DFT results

Q: What does PET-OMat-S (machine-learned potential) give for rock-salt HfN?
A: The V/N is 11.6 Å^3/atom.
Experimentally, it has a volume of 11.53 Å³/atom (diffraction).

Task: estimate the DFT (PBEsol) result for 14H-SiC (P3m1) (+0.8% biaxial strain in the (0001) plane).
Answer: energy difference ΔE with respect to the unstrained lattice 1.980 meV atom⁻¹ and half-trace of the in-plane stress tensor (compression negative) 4.605 GPa

Task: estimate the DFT (PBEsol) result for ThAl₂ (P6/mmm, No. 191).
Answer: V/N 22.8 Å^3/atom
Experiment gives ThAl2 (P6/mmm) a volume of 23.13 Å³/atom (diffraction).

Q: What does PET-MAD-S 1.6 (machine-learned potential) give for La₂Ag₄MgTl (P4/mmm, No. 123) (remark: without LO-TO splitting)?
A: The top zone-centre optical mode is 166 cm-1.

Q: What does PBE+D3(BJ) give for AuAlSe₂ (Pmn2₁, No. 31) (+1.2% [100] uniaxial strain)?
A: The directionally averaged hole effective mass (harmonic mean) is 0.264 m_e, the energy difference ΔE with respect to the unstrained lattice is 0.754 meV atom⁻¹ and the applied uniaxial stress (σ > 0 for tension) is 0.867 GPa.

Task: estimate the DFT (PBEsol) result for CrNbCSi (R3m, No. 160) (under 3 GPa pressure).
Answer: a-axis length 2.952 angstrom, lattice constant c 19.10 angstrom, ρ 6.393 g/cm3, avg. NN distance rNN 2.153 angstrom, shortest Cr nearest-neighbour distance 1.938 angstrom and first-shell Cr bond distance (max.) 1.938 angstrom

Q: What does DFT (r2SCAN) give for InBNSb (P3m1, No. 156) (under biaxial strain of +2.4% in the (0001) plane, other dimensions fixed) (remark: without LO-TO splitting)?
A: The top zone-centre optical mode is 826 cm-1.

Task: estimate the PET-OMat-S (machine-learned potential) result for TiWGe (P6̄2m, No. 189).
Answer: C44 86.85 GPa, ν (Hill average) 0.329, polycrystalline P-wave velocity 5.145 km s⁻¹, aggregate shear-wave velocity VS 2.595 km s⁻¹ and Debye temperature (elastic) 344.4 K

Q: What does hybrid DFT (HSE06) give for CdI2-type MnI₂ (under 4 GPa pressure) (remark: not the ground state)?
A: The total magnetic moment per atom is 1.67 μB/atom.

Q: What does DFT (r2SCAN) give for ordered Ga₀.₅Al₁.₅O₃ (R3̄, No. 148) (ordered R3̄ structure with 12% unlike-atom pairs) (remark: doubtful: it includes the strain energy of another functional's geometry)?
A: The energy relative to the R3 ordering is 1.365 meV atom⁻¹.

Q: What does DFT (PBEsol) give for ordered Ta₀.₅Nb₀.₅Ru (P4/mmm, No. 123)?
A: The C33 is 371.8 GPa and the C44 is 76.78 GPa.

Task: estimate the DFT (PBEsol) result for Cu2SSe (P3m1) (-1.5% biaxial strain in the (0001) plane).
Answer: V/N 17.3 Å^3/atom

Task: estimate the DFT (PBEsol) result for Mg2OsH6 (Fm-3m) (+1% biaxial strain in the (111) plane).
Answer: V/N 8.1 Å^3/atom

Q: What does PET-MAD-S 1.6 (machine-learned potential) give for ordered BaZr₀.₅Ti₀.₅O₃ (Pmm2, No. 25) (under biaxial strain of +3% in the (001) plane)?
A: The energy difference ΔE with respect to the unstrained lattice is 23.57 meV atom⁻¹ and the half-trace of the in-plane stress tensor (compression negative) is 8.533 GPa.

Q: What does PET-OMat-S (machine-learned potential) give for Sn3SiC4 (P-43m) (+1% biaxial strain in the (001) plane, other dimensions held)?
A: The energy difference ΔE with respect to the unstrained lattice is 2.966 meV atom⁻¹ and the half-trace of the in-plane stress tensor (compression negative) is 3.155 GPa.

Task: estimate the DFT (PBE) result for Tl2Te5 (I4/m).
Answer: Hill-averaged shear modulus GH 6.19 GPa, E_Hill 15.53 GPa, C11 23.17 GPa, C12 -1.72 GPa and C13 5.63 GPa